Computed values

Task: estimate the PBEsol result for ordered In₀.₅Ga₀.₅Te [Cm].
Answer: volume 29 Å³ per atom

Task: estimate the PBEsol result for ordered Ta₀.₅Nb₀.₅W₂ [P3̄m1].
Answer: elastic constant C33 418.1 GPa, elastic constant C44 132.2 GPa, Drude plasma energy (mean over directions) 7.495 eV, Drude plasma energy (in the basal plane) 7.485 eV, Drude plasma energy (along c) 7.514 eV and resistivity times mean free path, ρλ (mean over directions) 8.337 10⁻¹⁶ Ω m²

Q: What does optB88-vdW give for In4B2As3Sb3 [P3m1] (remark: doubtful: it includes the strain energy of another functional's geometry)?
A: The formation energy is 0.3 eV per atom.

Task: estimate the SOGGA result for Ti2Zr2BiSb [Cmcm].
Answer: density of states within about 0.4 eV of the Fermi level 0.953 states/eV per atom

Task: estimate the PBEsol result for K3Sc3Se2STe3 [Cm].
Answer: calculated band gap 0.7 eV

Q: What does LDA give for KTlO [R-3m] (remark: without LO-TO splitting)?
A: The highest zone-center phonon frequency is 380 cm⁻¹.

Task: estimate the r2SCAN+rVV10 result for wolframite NiWO₄ (-1% (001) biaxial strain) (remark: not the ground state).
Answer: largest spin moment on one atom 1.664 μB, energy relative to the unstrained cell 2.073 meV/atom and mean in-plane stress, positive in tension -3.201 GPa
In the lab, NiWO4 (P2/c) shows an ordered moment of 2.25 μB (for Ni, by neutron diffraction, on a single crystal).

Task: estimate the r2SCAN result for AgAlSe₂ [P3m1] (-1.5% (0001) biaxial strain).
Answer: strain normal to the (0001) plane 0.814 %

Q: What does GLLB-SC give for BeSiP2 [Pna21]?
A: The mean electron effective mass is 0.35 electron masses.

Q: What does CAM-B3LYP give for LiCa₂PO [P4/mmm]?
A: The calculated band gap is 4.0 eV.

Task: estimate the optB88-vdW result for SrGa₂S₂Se₂ [Cccm].
Answer: hole mass (harmonic mean over directions) 0.769 m_e

Task: estimate the HSE06 result for RbMgAsCl₆ [P312].
Answer: calculated band gap 4.5 eV

Task: estimate the r2SCAN result for In₆NP₅ [Pmm2].
Answer: volume 24 Å³ per atom

Task: estimate the r2SCAN+rVV10 result for La₂RuCuC [P4/mmm].
Answer: volume 21 Å³ per atom

Task: estimate the PBEsol+D3(BJ) result for Mg₂Hg₃Se₃Te₂ [R3m] ((0001) plane strained biaxially by +3%, remaining dimensions unchanged).
Answer: energy relative to the unstrained cell 18.75 meV/atom and mean in-plane stress, positive in tension 3.185 GPa

Task: estimate the LAK result for YVB₄ [P6/mmm].
Answer: calculated band gap 0.0 eV

Q: What does r2SCAN+rVV10+SOC give for Ba₂MgS₂Cl₂ [I4/mmm]?
A: The volume is 27 Å³ per atom.

Q: What does DD-RSH-CAM give for ScInN2 [I41/amd] (at 10 GPa)?
A: The calculated band gap is 2.7 eV.

Q: What does r2SCAN give for ordered SrSe₁.₅S₁.₅ [P1]?
A: The mean distance from S to its nearest neighbour is 2.229 Å.

Q: What does BLYP+U give for FeNbO₄ [Pnc2] (remark: not the ground state)?
A: The net magnetic moment is 0.8 μB per atom.

Task: estimate the HSE12 result for rhombohedral Sb [R3̄m] (+0.5% (112̄0) biaxial strain) (remark: doubtful: the k-mesh, or the interpolation on it, may be too coarse).
Answer: density of states within about 0.2 eV of the Fermi level 0.040 states/eV per atom

Q: What does r2SCAN give for Cs₂TeCl₄I₂ [I4/m]?
A: The static dielectric constant is 9.

Task: estimate the rev-vdW-DF2 result for L12 VRh₃ (uniaxial [111] strain of +0.75%).
Answer: density of states within about 0.2 eV of the Fermi level 0.615 states/eV per atom, mean Fermi velocity 4.778 10⁵ m/s, energy relative to the unstrained cell 1.136 meV/atom and uniaxial stress, positive in tension 3.597 GPa

Q: What does HSE06 give for MgZnO2 [R3m] (-4.5% uniaxial strain along [11-20], other dimensions held)?
A: The calculated band gap is 3.4 eV.
In experiments on MgZnO2 (alloy, P63mc), the band gap is 4.5 eV (film).